Q: What does HSE06 hybrid DFT give for Pt2AlGe [#26]?
A: The ΔH_f is -0.89 eV per atom.

Q: What does PET-MAD-S 1.6 (machine-learned potential) give for Al5As3Sb2 [#44]?
A: The bulk modulus is 60 GPa.

Task: estimate the r2SCAN meta-GGA result for Zr4Nb4Al3Ga [#38].
Answer: density of states N(E) averaged over approximately E_F ± 0.4 eV 0.774 states/eV per atom and largest normal-mode wavenumber at the simulation cell's Brillouin-zone center 333.5 cm^-1

Q: What does r2SCAN meta-GGA give for Si [#11]?
A: The a-axis lattice constant is 6.138 Å, the b lattice parameter is 3.848 Å, the c lattice constant is 9.098 Å, the theoretical density is 2.247 g/cm³, the mean nearest-neighbor separation is 2.336 Å and the angle between the a and c axes of the conventional cell is 105.0 degrees.
Experimentally, Si (Fd-3m) has a density of 2.3 g/cm³ (bulk).

Q: What does r2SCAN meta-GGA give for NiAgIn4 [#123] (at 6 GPa)?
A: The relative volume variation is -6.562 %.

Task: estimate the r2SCAN meta-GGA result for La6Tl3In [#25].
Answer: ΔH_f -0.48 eV per atom

Q: What does SCAN give for MgPbSn2Te4 [#10] (+1.5% biaxial strain in the (001) plane)?
A: The V/N is 31.8 Å3/atom.

Q: What does rev-vdW-DF2 give for fluorite-type AuIn2?
A: The V/N is 24.3 Å3/atom.
Experiment gives it a volume of 22.91 Å³/atom (diffraction).